Simulation summary

formula; space group; case; method; result; experimental value
Ti3C2P; P63/mmc; -; hybrid DFT (HSE06); average DOS within approximately ±0.4 eV of the Fermi level 0.275 states/eV per atom; -
LaPt5; Cmmm; -; HISS; average DOS within approximately ±0.4 eV of the Fermi level 0.494 states/eV per atom; -
intermetallic NiPtPd₈Bi₂; C2/m, #12; -; DFT (r2SCAN); "average DOS within approximately ±0.4 eV of the Fermi level 0.825 states/eV per atom; highest phonon frequency at q = 0 for the cell used in the calculation 194.0 1/cm; PtPd₄Bi–NiPd₄Bi mixing energy (C2/m endmembers as reference) -0.861 meV per atom"; -
C1 Ca3 Se1 Si2; Cmmm, #65; -; TM; average DOS within approximately ±0.4 eV of the Fermi level 0.251 states/eV per atom; -
Pt8Ag; I4/mmm; -; DFT (PBEsol); average DOS within approximately ±0.4 eV of the Fermi level 1.399 states/eV per atom; -
intermetallic Nb₂MoPt; Immm, #71; -; DFT (PBEsol); average DOS within approximately ±0.4 eV of the Fermi level 1.073 states/eV per atom; -
intermetallic CuAl; Pmma, #51; -; DFT (r2SCAN); "average DOS within approximately ±0.4 eV of the Fermi level 0.197 states/eV per atom; Hill-averaged shear modulus GH 59.97 GPa; Hill-averaged Young's modulus 156.1 GPa; highest phonon frequency at q = 0 for the cell used in the calculation 335.1 1/cm; Poisson's ratio from the Hill-averaged bulk and shear moduli 0.302; polycrystalline longitudinal sound velocity 6.040 km s⁻¹"; CuAl (C2/m): Young's modulus = 155 GPa
MgP; P-62m; -; TASK; average DOS within approximately ±0.4 eV of the Fermi level 0.165 states/eV per atom; -
intermetallic SrNi₂Zn₂; Fmmm, #69; -; hybrid DFT (HSE06); "average DOS within approximately ±0.4 eV of the Fermi level 0.327 states/eV per atom; highest phonon frequency at q = 0 for the cell used in the calculation 201.9 1/cm"; -
FeN₂ (iron nitride); Pnnm, #58; -; DFT (PBEsol); "average DOS within approximately ±0.4 eV of the Fermi level 0.888 states/eV per atom; spin polarization near the Fermi level -6.89 %; maximum local spin moment 0.051 μ_B"; -
MoCoNi2Al2; I4/mmm; -; DFT (PBEsol); "average DOS within approximately ±0.4 eV of the Fermi level 0.699 states/eV per atom; spin polarization near the Fermi level -0.65 %; Hill-averaged shear modulus GH 83.95 GPa; Hill-averaged Young's modulus 221.1 GPa; highest phonon frequency at q = 0 for the cell used in the calculation 398.9 1/cm; maximum local spin moment 0.233 μ_B"; -
Br1 Ca4 I1 S1 Te1; P2/m, #10; -; DFT (r2SCAN); "average DOS within approximately ±0.4 eV of the Fermi level 0.463 states/eV per atom; highest phonon frequency at q = 0 for the cell used in the calculation 261.7 1/cm; Ca₄TeSI₂–Ca₄TeSBr₂ mixing energy (P2/m endmembers as reference) 19.28 meV per atom"; -
Al3 C2 N1 Ti6; Cm, #8; +2.4% biaxial strain in the (010) plane; DFT (PBEsol); "average DOS within approximately ±0.4 eV of the Fermi level 0.468 states/eV per atom; strain energy Es 15.39 meV per atom; mean in-plane stress (negative in compression) 7.391 GPa"; -
FeCoSi₄ (iron cobalt silicide); I422, #97; -; hybrid DFT (HSE06); "average DOS within approximately ±0.4 eV of the Fermi level 0.317 states/eV per atom; Hill-averaged shear modulus GH 125.6 GPa; Hill-averaged Young's modulus 314.1 GPa; elastic constant C11 401.4 GPa; elastic constant C12 131.6 GPa; elastic constant C13 104.3 GPa"; -
BaIn₃Sb (barium indium antimonide); I4mm, #107; -; DFT (PBEsol); "average DOS within approximately ±0.4 eV of the Fermi level 0.465 states/eV per atom; highest phonon frequency at q = 0 for the cell used in the calculation 152.2 1/cm"; -
intermetallic Hf₅ZrRh₄Cu₂; I4/mmm, #139; -; r²SCAN+rVV10; "average DOS within approximately ±0.4 eV of the Fermi level 0.724 states/eV per atom; Hf₃Rh₂Cu–Zr₃Rh₂Cu mixing energy (P4/mmm endmembers as reference) 6.981 meV per atom"; -